Computed values

crystal & space group & functional & volume [Å³/atom] & experiment \\
\hline
calcium molybdenum oxide (CaMoO$_{3}$) & Imma, #74 & DFT (PBEsol) & 11.7 & CaMoO3 (Pnma): volume 11.84 Å³/atom (diffraction) \\